Calculated properties

## La₂PdZnO₆ (R3̄)
PBEsol+SOC results
average electron effective mass: 1.86 m_0

## Ga₂S₃ (I4₁md), +2% [001] uniaxial strain, lateral dimensions fixed
mBJ results
average electron effective mass: 0.39 m_0

## MnIr3Al2 (P-3m1), spins up-up-down-down
GGA-PBEsol results
net magnetic moment μ: 0.00 μ_B/atom

## W3PtS6Se2 (C2/m)
rev-vdW-DF2 results
enthalpy of formation: -0.52 eV atom⁻¹

## SrMg₂Ti₂O₇ (Cm), ordered Cm structure with 50% unlike-atom pairs
DD-RSH-CAM results
computed band gap: 3.78 eV

## BaCaScTiO6 (F-43m)
SevenNet-l3i5 (machine-learned potential) results
lowest zone-center optical phonon frequency (negative if imaginary): -150.4 cm-1

## Pt2PdTeSe5 (Cm)
GGA-PBEsol results
enthalpy of formation: -0.38 eV atom⁻¹

## Cd₂HgZnS₄ (Pm)
DFT-LDA results
directionally averaged hole effective mass (harmonic mean): 0.277 m_0

## La₃Ga₄Sn₂ (C2/m)
WC results
remark: doubtful: it includes the strain energy of another functional's geometry
enthalpy of formation: -0.72 eV atom⁻¹

## Mn₄FeRu₃Ni₄Al₄ (P4̄3m)
AM05 results
remark: doubtful: it includes the strain energy of another functional's geometry
enthalpy of formation: -0.29 eV atom⁻¹

## W₃Pt (Pm3̄n), ε_biax = +2% in the (001) plane
EAM (force field) results
atomic volume: 17.0 A^3/atom

## SrAg₂S₂ (I4/mmm)
optB88-vdW results
enthalpy of formation: -1.03 eV atom⁻¹

## SrBi₂O₄ (C2/m), under 3 GPa pressure
r2SCAN+D3(BJ) results
computed band gap: 2.90 eV

## Ga₂AlAs₃ (I4̄m2), ε_biax = -1.2% in the (001) plane
r²SCAN results
lattice strain Δd/d_0 of the (001) planes: 1.069 %

## TaNbB₃ (Amm2), +1.5% uniaxial deformation along [010]
AM05 results
electronic DOS in a window of about ±0.2 eV centered on the Fermi energy: 0.268 states/eV per atom

## TaSe₂ (Fmm2), ε_biax = -1% in the (010) plane
HSE06+D3(BJ) results
atomic volume: 20.4 A^3/atom
expt.: unstrained TaSe2 (P63/mmc): volume = 21.75 Å³/atom (diffraction)